Calculated properties

[r2SCAN+U] AgMo(SO4)2 (space group No. 12): atomic volume = 13.4 A^3/atom
[r²SCAN] TlC4O2F2 (space group No. 2): atomic volume = 13.5 A^3/atom [measured: volume 13.59 Å³/atom (293 K, diffraction)]
[r²SCAN] rutile CrO2: atomic volume = 9.4 A^3/atom [measured: volume 9.50 Å³/atom (diffraction)]
[r2SCAN+rVV10] ordered MgTe0.5Se0.5 (space group No. 8): atomic volume = 29.5 A^3/atom
[r²SCAN] BaSrMgTeO6 (space group F-43m): atomic volume = 13.0 A^3/atom
[r²SCAN] Cu2MgSiSe3S (space group No. 8): atomic volume = 21.0 A^3/atom
[r²SCAN] YHSe (space group No. 187): atomic volume = 16.7 A^3/atom
[r2SCAN+U+rVV10] Tl2MnF5·H2O (space group Cmcm): atomic volume = 13.8 A^3/atom
[r2SCAN+rVV10] Rb2LiDyBr6 (space group Fm-3m): atomic volume = 31.9 A^3/atom [measured: Rb2LiDyBr6 (I4/mmm): volume 32.70 Å³/atom (diffraction)]
[r²SCAN] BiCu2O2(PO4) (space group No. 62): atomic volume = 11.9 A^3/atom [measured: volume 11.86 Å³/atom (diffraction)]
[r2SCAN+U] CaV2O4 (space group No. 20): atomic volume = 10.6 A^3/atom [measured: CaV2O4 (Pnma): volume 10.54 Å³/atom (diffraction)]
[r²SCAN] Gd2CCl (space group No. 166): atomic volume = 20.3 A^3/atom
[r2SCAN+rVV10] KLaS2 (space group No. 166): atomic volume = 28.7 A^3/atom [measured: volume 28.79 Å³/atom (300 K, diffraction)]
[r²SCAN] calcite-type InBO3: atomic volume = 10.5 A^3/atom [measured: volume 10.36 Å³/atom (296 K, diffraction)]
[r2SCAN+rVV10] Sr4BiPO (space group No. 107): atomic volume = 29.0 A^3/atom
[r²SCAN] Ca4AsPO (space group No. 107): atomic volume = 22.1 A^3/atom
[r²SCAN] Ba2SiO4 (space group Pnma): atomic volume = 18.7 A^3/atom [measured: volume 15.84 Å³/atom (diffraction)]
[r²SCAN] Ba4InTaO8 (space group Cmmm): atomic volume = 16.6 A^3/atom
[r²SCAN] Ba2In2O5 (space group No. 15): atomic volume = 16.6 A^3/atom [measured: Ba2In2O5 (Ima2): volume 16.97 Å³/atom (diffraction)]
[r²SCAN] scheelite-type PrAsO4: atomic volume = 13.0 A^3/atom
[r2SCAN+U] U2O(PO4)2 (space group Cmce): atomic volume = 15.8 A^3/atom
[r²SCAN] NdEr3S6 (space group No. 11): atomic volume = 23.1 A^3/atom
[r2SCAN+rVV10] Pb2PdCl6 (space group No. 14): atomic volume = 25.1 A^3/atom
[r2SCAN+rVV10] SrBi2Te4 (space group No. 166): atomic volume = 35.8 A^3/atom